Q: What does GGA-PBEsol give for monoclinic AuAgSi4P4 in #13?
A: The mean distance from the Si site to its first shell of neighbours is 2.279 Å.

Task: estimate the rVV10 result for monoclinic Cu2TiTe3 in #11 (remark: without LO-TO splitting).
Answer: highest zone-center phonon 257 cm-1

Q: What does PET-MAD-S 1.6 (machine-learned potential) give for monoclinic Ti2V2C3 in #12?
A: The bulk modulus is 176 GPa.

Q: What does GGA-PBEsol give for tetragonal PtF4 in #109 (-0.75% uniaxial deformation along [110])?
A: The lattice constant a is 6.649 Å, the lattice constant c is 5.823 Å, the density is 6.995 g/cm³, the mean distance to the nearest neighbour is 1.909 Å, the shortest distance from F to its first shell of neighbours is 1.869 Å and the longest distance from F to its first shell of neighbours is 2.039 Å.
Experiment gives unstrained PtF4 (Fdd2) a density of 7.08 g/cm³.

Q: What does TPSS give for tetragonal ordered CdSe0.8Te0.2 in #139?
A: The formation energy is -0.45 eV/atom.

Task: estimate the r²SCAN result for tetragonal ordered Mg0.4Cd0.6S in #119.
Answer: volume 24.3 Å³/atom

Q: What does HSE06 give for tetragonal Sc2TiIn in #123?
A: The lowest optical phonon at the zone centre (negative if imaginary) is 127.4 cm⁻¹.

Q: What does HISS give for ludlockite PbFe4As10O22 (biaxially strained by +0.5% in the (001) plane) (remark: not the ground state)?
A: The largest spin moment on one atom is 4.273 μB.

Q: What does GGA-PBEsol give for hexagonal FeAl5 in #189 ((10-10)-layered antiferromagnetic order)?
A: The density of states within about 0.4 eV of the Fermi level is 0.497 states/eV per atom, the largest spin moment on one atom is 0.000 μB and the energy relative to the ferromagnetic start is -0.12 meV per Fe atom.

Task: estimate the rev-vdW-DF2 result for cubic GeF4 in #217 (1 GPa).
Answer: median energy of the optical transitions 12.61 eV

Task: estimate the GGA-PBEsol result for monoclinic Pb6S3SeTe2 in #8.
Answer: electron effective mass 0.47 m_e

Q: What does SevenNet-l3i5 (machine-learned potential) give for orthorhombic Co5Ni3Ag2 in #38?
A: The lowest optical phonon at the zone centre (negative if imaginary) is 20.07 cm⁻¹.

Q: What does SCAN give for Al4CO4 in Cmc21?
A: The onset of strong absorption (10 per μm) is 5.653 eV, the reflectance at 589 nm is 8.373 %, the refractive index at 589 nm is 1.814, the extinction coefficient at 589 nm is 0.000, the refractive index at 193 nm is 2.275 and the extinction coefficient at 193 nm is 0.395.
When Al4CO4 (orthorhombic) is measured, the refractive index is 2.01 (at 589 nm, greatest principal value).

Q: What does SCAN give for rhombohedral PdAu2Al4 in #166?
A: The calculated band gap is 0.00 eV.

Task: estimate the r2SCAN+rVV10 result for trigonal MoSiO2 in #156 (4 GPa).
Answer: change in volume -3.370 %

Task: estimate the SG4 result for tetragonal ordered Mg0.2Hg0.8Se0.4Te0.6 in #119.
Answer: formation energy -0.25 eV/atom

Q: What does revTPSS give for rhombohedral GeSb2S4 in #160 (remark: doubtful: it includes the strain energy of another functional's geometry)?
A: The energy relative to the I-4m2 structure is -34.06 meV/atom.

Q: What does GGA-PBEsol give for MgCu5S5Se in P3m1 (+0.75% biaxial strain in the (0001) plane)?
A: The calculated band gap is 0.00 eV.

Task: estimate the LDA result for tetragonal MnFeCo3Ni3 in #99.
Answer: magnetic moment 1.17 μB/atom

Task: estimate the HSE06 result for RbGdSeS in P2/m.
Answer: calculated band gap 2.63 eV

Q: What does PBEsol+D3(BJ) give for monoclinic Na2CdCl4 in #12 (remark: doubtful)?
A: The hole mass (harmonic mean over directions) is 0.961 m_e.

Q: What does GGA-PBEsol give for SrTiO3 in I4/m?
A: The calculated smallest direct gap is 2.919 eV.
Measurements on SrTiO3 (cubic perovskite, Pm-3m) find a smallest direct gap of 3.77 eV (single crystal, 300 K, spectroscopic ellipsometry).

Q: What does GGA-PBEsol give for tetragonal ordered FrNa0.5Li0.5Se in #115?
A: The bulk modulus is 20 GPa.

Q: What does HSE06 give for tetragonal Li2MgSiS4 in #82 (biaxially strained by +1% in the (001) plane)?
A: The strain normal to the (001) plane is -1.299 %.